DFT results

With DFT-HSE06, we obtain for HgZnSeTe (R3m) a calculated band gap of 0.60 eV.

Calculations on La$_{2}$Au$_{2}$SnAs (P-6m2) (-1% isotropic strain within the (0001) plane) with DFT-PBE yield an out-of-plane strain normal to (0001) of 1.523 %.

Calculations on NbW (Cmmm) with CHGNet 0.3.0 (machine-learned potential) yield a lowest q = 0 optical phonon frequency ν$_{opt}$ (minus sign if imaginary) of 68.28 cm^-1.

Calculations on Pb$_{2}$TiHfO$_{6}$ (Amm2) with GW (G0W0@PBE) yield a calculated smallest direct gap of 2.939 eV.

Calculations on L10 NiPt with DFT-PBE yield a volume of 13.4 Å³/atom.

With optB86b-vdW, we obtain for K$_{2}$Li$_{8}$TaNbO$_{10}$ (P1) (+0.8% isotropic strain within the (010) plane) (remark: doubtful) an electron band mass of 5.60 mₑ.

Calculations on CoNi2Mn (P2/m) with DFT-PBEsol yield an E$_{f}$ of 0.04 eV/atom.

With PET-MAD-S 1.6+D3(BJ) (machine-learned potential), we obtain for Ruddlesden-Popper distrontium titanate (-1.5% isotropic strain within the (100) plane) a volume of 13.2 Å³/atom. As measured, unstrained Sr2TiO4 (I4/mmm) has a volume of 13.58 Å³/atom (diffraction).

With optB86b-vdW, we obtain for HfVTi$_{2}$O$_{8}$ (Cmm2) (-0.5% isotropic strain within the (100) plane) (remark: doubtful) a DOS spin polarization near E$_{F}$ of 91.56 %.

With CHGNet 0.3.0 (machine-learned potential), we obtain for ordered Sc$_{0.8}$Al$_{0.2}$N (I4/mmm) (pressure: 7.5 GPa) (remark: without LO-TO splitting) a highest optical phonon frequency at Γ of 687 cm^-1.

Calculations on W$_{2}$Mo (Fmmm) (uniaxial [010] strain of +1.5%, laterally clamped) with DFT-r2SCAN yield a ⟨d$_{NN}$⟩ of 2.743 Å, a shortest W–neighbor distance in the first coordination shell of 2.743 Å and a largest W–ligand distance in the first coordination shell of 2.769 Å.

With RPBE, we obtain for ordered Ga$_{0.75}$Al$_{0.25}$N (Pm) (-3% isotropic strain within the (001) plane) a directionally averaged hole effective mass (harmonic mean) of 0.586 mₑ.

With DFT-PBE, we obtain for Mg2PdZn (P4/mmm) a lowest q = 0 optical phonon frequency ν$_{opt}$ (minus sign if imaginary) of 125.5 cm^-1.

With DFT-PBEsol, we obtain for BaFe$_{2}$TiO$_{6}$ (R3) (-1% uniaxial strain parallel to [0001]) a volume of 11.4 Å³/atom.

Calculations on GeSi$_{5}$ (P3m1) (+2.25% isotropic strain within the (0001) plane) with DFT-PBEsol yield an energy relative to the unstrained structure of 12.94 meV per atom and an average in-plane normal stress (+ tensile, − compressive) of 4.385 GPa.

With DFT-PBE, we obtain for pyrochlore silver metaantimonate a modulus of rigidity (Hill average) of 61.16 GPa, a polycrystalline Young's modulus (Hill) of 157.4 GPa, a single-crystal elastic constant C11 of 193.9 GPa, a single-crystal elastic constant C12 of 87.88 GPa, a single-crystal elastic constant C44 of 67.27 GPa and a Poisson's ratio (Voigt–Reuss–Hill average) of 0.287.